{"formula": "KNa2AgBr4", "sg": "P4/mmm", "xc": "r2SCAN+rVV10", "density [g/cm³]": 3.89, "energy above competing phases [meV/atom]": 56, "cohesive energy [eV/atom]": 2.98}
{"formula": "Li₂TlDyO₄", "sg": "I4̄m2, #119", "xc": "DFT (r2SCAN)", "density [g/cm³]": 7.71}
{"formula": "Li₃ClF₆", "sg": "Cm, #8", "xc": "hybrid DFT (HSE06)", "calculated least direct gap [eV]": 5.86, "density [g/cm³]": 2.49, "energy above competing phases [meV/atom]": 73}
{"formula": "CaPdSi₃", "sg": "Cmm2, #35", "xc": "anisotropic Eliashberg theory in r2SCAN", "superconducting temperature by anisotropic Eliashberg theory in r2SCAN [K]": 2.2}
{"formula": "NiGe₃P₄", "sg": "I4̄2m, #121", "xc": "r2SCAN+rVV10", "density [g/cm³]": 4.45, "energy above competing phases [meV/atom]": 11, "cohesive energy [eV/atom]": 4.08}
{"formula": "silver aluminum telluride", "sg": "I4̄2d, #122", "xc": "r2SCAN+rVV10", "electron effective mass [electron masses]": 0.15}
{"formula": "MoOsB₄", "sg": "P6̄m2, #187", "xc": "DFT (r2SCAN)", "formation energy [eV per atom]": -0.31}
{"formula": "LiPtBi", "sg": "F4̄3m, #216", "xc": "DFT (r2SCAN)", "share of sunlight that a flat surface absorbs [%]": 32, "plasmonic quality −ε1/ε2 at 633 nm": 1.84, "reflectance at 633 nm [%]": 77, "transmittance of daylight through a film 10 nm thick [%]": 56, "contrast of the reflectance between polarisations at 633 nm [points]": 0, "mean ε2 of the transitions between bands from 800 to 2500 nm": 17.8}
{"formula": "SrMg₂P₂", "sg": "P3̄m1, #164", "xc": "r2SCAN+rVV10", "volume [Å³ per atom]": 23.0}
{"formula": "CaMg₂Hg", "sg": "Cmcm, #63", "xc": "DFT (r2SCAN)", "width of the hyperbolic range of photon energy [eV]": 0.00, "chroma C*": 4, "lightness L*": 87, "redness a*": 0.00, "yellowness b*": -4, "least plasma energy over polarisations [eV]": 4.10}
{"formula": "RbTlSb₂Te₄", "sg": "R3̄m, #166", "xc": "hybrid DFT (HSE06)", "volume [Å³ per atom]": 35.6}
{"formula": "NiCuSn₂", "sg": "P6₃/mmc, #194", "xc": "DFT (r2SCAN)", "volume [Å³ per atom]": 18.4}
{"formula": "RbHgGeF₆", "sg": "P1̄, #2", "xc": "hybrid DFT (HSE06)", "calculated least direct gap [eV]": 5.53, "calculated band gap with spin-orbit coupling [eV]": 5.51, "density [g/cm³]": 4.20, "energy above competing phases [meV/atom]": 37}
{"formula": "RbGe3As3", "sg": "Pnma", "xc": "hybrid DFT (HSE06)", "calculated least direct gap [eV]": 1.30}
{"formula": "Li₃PdH₄", "sg": "P3̄m1, #164", "xc": "DFT (PBEsol)", "formation energy [eV per atom]": -0.36}
{"formula": "YZrN2", "sg": "I41/amd", "xc": "DFT (r2SCAN)", "width of the clear window above the lowest plasmon [eV]": 0.43, "width of the hyperbolic range of photon energy [eV]": 0.00, "chroma C*": 67, "lightness L*": 72, "redness a*": 34, "yellowness b*": 58}
{"formula": "K₄BaP₂Se", "sg": "I4/mcm, #140", "xc": "r2SCAN+rVV10", "volume [Å³ per atom]": 30.9}
{"formula": "Heusler HoPd₂Pb", "xc": "DFT (r2SCAN)", "volume [Å³ per atom]": 19.8}
{"formula": "TlCuZrS₃", "sg": "Cmcm, #63", "xc": "DFT (r2SCAN)", "electron effective mass [electron masses]": 0.81}
{"formula": "K2Ge3O7", "sg": "P-421m", "xc": "r2SCAN+rVV10", "volume [Å³ per atom]": 15.3}
{"formula": "CsCdP", "sg": "P-6m2", "xc": "hybrid DFT (HSE06)", "volume [Å³ per atom]": 32.9}
{"formula": "1T-tantalum carbosulfide", "sg": "P3̄m1, #164", "xc": "DFT (r2SCAN)", "least plasma energy over polarisations [eV]": 1.03, "share of sunlight that a flat surface absorbs [%]": 51, "plasmonic quality −ε1/ε2 at 633 nm": 0.00, "reflectance at 633 nm [%]": 22, "transmittance of daylight through a film 10 nm thick [%]": 59}
{"formula": "strontium oxide", "sg": "Pm3̄m, #221", "xc": "hybrid DFT (HSE06)", "calculated band gap [eV]": 4.33, "measured": "SrO (Fm-3m): band gap 5.8 eV"}
{"formula": "RbZr₂Pd₂As₃", "sg": "P4̄m2, #115", "xc": "r2SCAN+rVV10", "formation energy [eV per atom]": -0.85}
{"formula": "scandium metaphosphate", "sg": "R3, #146", "xc": "DFT (r2SCAN)", "formation energy [eV per atom]": -2.67}
{"formula": "calcium hexaboride", "sg": "Pm3̄m, #221", "xc": "hybrid DFT (HSE06)", "volume [Å³ per atom]": 10.1, "measured": "volume 10.21 Å³/atom (diffraction)"}
{"formula": "Ba2PtH4", "sg": "P-6m2", "xc": "r2SCAN+rVV10", "magnetic moment [μB per atom]": 0.00}
{"formula": "PaNiIn", "sg": "F4̄3m, #216", "case": "temperature: 300", "xc": "Boltzmann equation in PET-OMat (on a structure that the potential relaxed and DFT didn't)", "mean lattice thermal conductivity at 300 K by the Boltzmann equation in a learned potential [W/(m K)]": 6.60, "lattice thermal conductivity in its best direction at 300 K by the Boltzmann equation in a learned potential [W/(m K)]": 6.60, "lattice thermal conductivity in its worst direction at 300 K by the Boltzmann equation in a learned potential [W/(m K)]": 6.60, "ratio of the best direction's lattice thermal conductivity to the worst's at 300 K by the Boltzmann equation in a learned potential": 1.00, "mean lattice thermal conductivity with one isotope of each element at 300 K by the Boltzmann equation in a learned potential [W/(m K)]": 6.70, "mean width of the phonons, as a share of their frequency, at 300 K by the Boltzmann equation in a learned potential [%]": 1.2}
{"formula": "Ba2PtS3", "sg": "Immm", "xc": "r2SCAN+rVV10", "remark": "the magnetic order is undecided", "largest atomic moment [μB]": 0.08, "magnetisation [T]": 0.01, "lead of parallel spins over the best other order [meV per magnetic atom]": 2}
{"formula": "LaAuO₃", "sg": "Pnma, #62", "xc": "DFT (r2SCAN)", "density [g/cm³]": 8.61, "energy above competing phases [meV/atom]": 96, "cohesive energy [eV/atom]": 5.17}
{"formula": "Li₂CuAlSi₂", "sg": "P4̄m2, #115", "xc": "DFT (r2SCAN)", "formation energy [eV per atom]": -0.06}
{"formula": "WSI₄", "sg": "I4, #79", "xc": "r2SCAN+D4", "density [g/cm³]": 5.29}